Computed values

ordered GaTe₀.₂₅Se₀.₇₅ (P6₃mc, hexagonal), +1% axial strain in the [11̄00] direction by rev-vdW-DF2 -> elastic strain energy 0.511 meV per atom, uniaxial stress (+ tensile, − compressive) 0.701 GPa
AuAgLa₂O₄ (P1̄, triclinic), +2% axial strain in the [010] direction by r²SCAN -> elastic strain energy 1.703 meV per atom, uniaxial stress (+ tensile, − compressive) 1.599 GPa
Ti₅Ru₆W (Cmmm, orthorhombic) by GGA-PBEsol (remark: without LO-TO splitting) -> highest-frequency Γ mode without LO–TO splitting 327 cm⁻¹
CuNiCo₅ (I4mm, tetragonal) by SevenNet-0 (machine-learned potential) -> volume per atom 11.1 Å^3/atom
MnB₄ (Immm, orthorhombic), (001) plane strained biaxially by +0.5% by PET-OMat-S (machine-learned potential) -> volume per atom 7.4 Å^3/atom [measured: unstrained MnB4 (C2/m): volume 7.33 Å³/atom (diffraction)]
PuB₁₂ (Fm3̄m, cubic), uniaxial ε_[001] = +3%, ε_⊥ = 0 by GGA-PBEsol -> mean density of states in a window of roughly ±0.4 eV centred on E_F 0.275 states/eV per atom, spin polarisation near the Fermi level 36.61 %, max. atomic spin moment m_s 4.053 μ_B, elastic strain energy 10.05 meV per atom, uniaxial stress (+ tensile, − compressive) 13.14 GPa
Fe₇Rh (Fm3̄m, cubic) by GGA-PBEsol (remark: doubtful: a reported test of magnetic order or of stability may not show what is said of it) -> max. atomic spin moment m_s 1.856 μ_B
LiH₃NBr (P2₁, monoclinic) by rev-vdW-DF2 -> formation energy from the elements -0.85 eV per atom
NbLiCl₆ (R3̄, rhombohedral) by vdW-DF-cx -> effective mass of electrons 1.47 m0
BaKI₂Br (Pmmm, orthorhombic), under a pressure of 1.5 GPa, starting symmetry P21/m by r²SCAN -> volume per atom 39.6 Å^3/atom
Zn₅CdS₄Te₂ (R3, rhombohedral) by GGA-PBEsol -> lowest q = 0 optical phonon frequency ν_opt (minus sign if imaginary) 50.60 cm⁻¹
La2NiVO6 (R-3), at 3 GPa by r²SCAN -> volume change -1.611 %
TiMo2 (Fd-3m) by EAM (force field) -> lowest q = 0 optical phonon frequency ν_opt (minus sign if imaginary) 88.35 cm⁻¹
PdHf (P4/nmm, tetragonal), (110) plane strained biaxially by -1.5% by optB88-vdW -> mean density of states in a window of roughly ±0.2 eV centred on E_F 0.799 states/eV per atom, average Fermi velocity 2.795 10⁵ m/s
ZnNiY₂O₆ (R3̄, rhombohedral), in the Y₂PdZnO₆ lattice by HSE -> effective mass of electrons 1.46 m0
tetragonal Ru₂Si₃ (P4̄c2, tetragonal) by SCAN+rVV10 (remark: doubtful: it includes the strain energy of another functional's geometry) -> formation energy from the elements -0.64 eV per atom
HgGe2O5 (P-1) by G0W0+BSE -> n_BSE(589 nm) 2.063
CdCs₂SbH (P2₁/m, monoclinic) by GGA-PBEsol -> formation energy from the elements -0.33 eV per atom
Al₅InP₂As₄ (P3m1, trigonal), (0001) plane strained biaxially by -1.5% by HLE17 -> hole eff. mass (directional harmonic avg.) 0.334 m0, optical transition energy (median) 5.157 eV
VSn2S6 (R-3), on the lattice of NbSn2S6 by HSE -> theoretical band gap 0.00 eV
InCo₂Fe (P4/mmm, tetragonal) by DFT-LDA -> mean density of states in a window of roughly ±0.2 eV centred on E_F 0.607 states/eV per atom, average Fermi velocity 2.983 10⁵ m/s, spin polarisation near the Fermi level -23.28 %, max. atomic spin moment m_s 2.688 μ_B, E_MCA (positive: easy axis, negative: easy plane) -0.068 meV per atom, uniaxial magnetocrystalline anisotropy constant K_u (positive for easy axis) -0.880 MJ/m³
Zr4NiPt3Ge4 (Pm) by r2SCAN-L (remark: doubtful: the average over energy may be far from the value at the Fermi level itself, and can even change the other way) -> mean density of states in a window of roughly ±0.4 eV centred on E_F 0.328 states/eV per atom
RbBrF₂ (R3̄m, rhombohedral) by GGA-PBEsol -> formation energy from the elements -1.85 eV per atom
6H-ZnS (P6₃mc, hexagonal) by GGA-PBEsol -> static k value 9.0 [measured: ZnS (phase not stated): static permittivity 8.3 (300 K)]